DFT results

Crystal	Symmetry	Case	observed	Theory	Result
AuRbC2	P4/mmm	-	-	r2SCAN	elastic constant C33 385.5 GPa; elastic constant C44 1.02 GPa; Poisson's ratio (Hill) 0.297
Al5Ni3IrRu	P4mm	ε_biax = +3% in the (001) plane, all other strains zero	-	r2SCAN	D(E) averaged from about 0.2 eV below to about 0.2 eV above EF 0.406 states/eV per atom; average in-plane normal stress (+ tensile, − compressive) 10.83 GPa
BiCaSe2F	P4/nmm	-	-	PBEsol	extinction coefficient κ (λ = 193 nm) 1.745
AlV2C MAX phase	-	ε_biax = +2.25% in the (10-10) plane	unstrained AlV2C (P63/mmc): a = 2.91, c = 13.14 Å (powder, XRD), density 4.81 g/cm³ (polycrystal)	r2SCAN	c lattice constant 13.41 Å; crystallographic density Dx 4.788 g/cm³; mean distance to the closest neighbouring atom 2.200 Å; minimum first-shell coordination distance d_min of V 2.008 Å; maximum distance from V to its first-shell neighbors 2.034 Å; relative change in the (10-10) interplanar spacing -1.240 %